{"compound": "Ti2NbSi", "space_group": "Cmcm", "method": "r²SCAN", "bulk modulus [GPa]": 157}
{"compound": "NiSi₃", "space_group": "No. 11", "method": "r²SCAN", "density [g/cm³]": 4.25, "energy above competing phases [meV/atom]": 128, "cohesive energy [eV/atom]": 4.79, "states at Fermi level [per eV per atom]": 0.28}
{"compound": "powellite (CaMoO₄)", "lab value": "band gap 4.5 eV (tetragonal scheelite, single crystal, optical absorption)", "method": "evGW0 from r²SCAN", "least direct gap by evGW0 [eV]": 6.29}
{"compound": "ordered Sc₂Se₂.₅S₀.₅", "space_group": "No. 12", "method": "HSE06", "calculated least direct gap [eV]": 0.59, "calculated band gap with spin-orbit coupling [eV]": 0.40}
{"compound": "tetragonal Mn₃Ge", "method": "r²SCAN", "density [g/cm³]": 7.68, "energy above competing phases [meV/atom]": -3, "cohesive energy [eV/atom]": 3.55, "states at Fermi level [per eV per atom]": 0.48}
{"compound": "CrNiP", "space_group": "No. 62", "method": "r²SCAN", "shear modulus [GPa]": 98, "Young's modulus [GPa]": 247}
{"compound": "Sr₇Mo₄O₁₉", "space_group": "No. 12", "method": "r²SCAN", "net magnetic moment [μB/atom]": 0.00}
{"compound": "α-GeTe", "space_group": "R3m", "method": "r²SCANh", "net magnetic moment [μB/atom]": 0.00}
{"compound": "Ag2BeSnS4", "space_group": "I-42m", "method": "derived from a search for surface states (r²SCAN+rVV10)", "remark": "may differ on a face or cut of like energy", "share of the crystal's semilocal gap that the face keeps [%]": 100}
{"compound": "NbMo₇F₄₈", "space_group": "No. 71", "method": "HSE06+D3", "remark": "the magnetic order is undecided", "largest atomic moment [μB]": 0.26, "magnetisation [T]": 0.01}
{"compound": "LiWO3", "space_group": "R3c", "system": "(01-15) surface", "method": "r²SCAN", "surface energy [J/m2]": 1.33}
{"compound": "ScZn₂Ge₂", "space_group": "No. 164", "method": "r²SCAN", "bulk modulus [GPa]": 82}